Task: estimate the HSE06 result for λ-tantalum pentoxide.
Answer: theoretical E_g 3.8 eV
In experiments on Ta2O5 (phase not stated), the band gap is 4.0 eV (approximate).

Q: What does r²SCAN give for the (01-13) surface of Pd3Au3Zn2Al4 (P-3m1)?
A: The surface energy per unit area is 1.1 J m-2.

Q: What does r²SCAN give for monoclinic RhRu (#12)?
A: The G-modulus is 145 GPa and the Young's modulus is 376 GPa.

Task: estimate the r²SCAN result for MnB (Cmcm).
Answer: net magnetic moment μ 1.0 μB/atom
Experimentally, MnB (Cmcm) has a saturation moment per atom of 0.77 μB (10 K, vibrating-sample magnetometry).

Q: What does r²SCAN give for Zn5Al8 (I4/m) (slab: large)?
A: The r²SCAN ΔE_ads(F) is -1.53 eV.

Task: estimate the HSE06 result for tetragonal NH₄Rb₄Mn₂Cl₉ (#119).
Answer: theoretical E_g 5.2 eV

Task: estimate the r2SCAN, against HSE06's band edges result for a Hᵢ center in cubic ZnMg₃Te₄ (#215).
Answer: donor ionization energy ΔE_D from the conduction band edge 1.39 eV, defect acceptor level above the valence band edge 1.38 eV, deepest defect level measured from the nearest band edge 1.38 eV and formation energy of H_i⁺ at the VBM 0.63 eV

Q: What does the study of adsorption in HSE06+D4 (starting from r2SCAN's structures) give for the (201) surface plane of monoclinic Nb₈KO₁₄ (#12)?
A: The HSE06-D4 adsorption energy of CO is -1.39 eV.

Q: What does r²SCAN give for ZnSr₂Ge₂O₇ melilite?
A: The net magnetic moment μ is 0.0 μB/atom.

Task: estimate the r²SCAN result for tetragonal Al₅Ni₄O (#115).
Answer: volume per atom 12 Å3/atom

Task: estimate the r2SCANh result for triclinic RhGa₁₃In₂O₂₄ (#1).
Answer: volume per atom 11 Å3/atom

Task: estimate the r2SCAN+rVV10 result for the (110) surface plane of orthorhombic Th₂NiN₃ (#71).
Answer: electron work function 2.9 eV